Computed values

formula; symmetry; case; measured; functional; calculated band gap Eg [eV]
Pd5ZnP; P4/mmm; -; -; DFT (r2SCAN); 0.00
TaRu3Al2; No. 123; on the lattice of TaRu3In2; -; hybrid DFT (HSE06); 0.00
Ti2Co; No. 139; -; Ti2Co (Fd-3m): band gap 0 eV (a metal, no gap); DFT (r2SCAN); 0.00
CsTaO3; No. 65; -; -; MN15-L; 2.68
RbIrS2; No. 166; -; -; GW (G₀W₀@r²SCAN); 2.06
MgLu2SiO6; No. 148; -; -; SCAN+rVV10; 5.88
TaNi; No. 129; -; -; WC; 0.00
TiTeSe2S2; No. 2; on the lattice of HfTeSe2S2; -; HSE06+D3(BJ); 0.61
CaZrZnGa; No. 216; -; -; hybrid DFT (HSE06); 0.00
Ca2ZnNiRu; No. 8; -; -; HISS; 0.00
GaAl3N4; No. 6; -; Al0.75Ga0.25N (alloy, wurtzite, P63mc): band gap 5.25 eV (film, 300 K, deep-UV photoluminescence); r²SCANh; 4.89
InAlS2; No. 24; -; -; hybrid DFT (HSE06); 0.00
Ag3AuSe2; No. 167; on the lattice of Na3AuSe2; unstrained Ag3AuSe2 (I4132): band gap 0.9 eV (powder, diffuse reflectance); WC; 0.90
Hf2TiS4Se2; No. 156; on the lattice of Hf2SnS4Se2; -; vdW-DF-C09; 0.33
ScCu2Zn; Fm-3m; -; -; HISS; 0.00
Na2PtI4Br2; No. 2; -; -; HSE06+D3(BJ); 1.67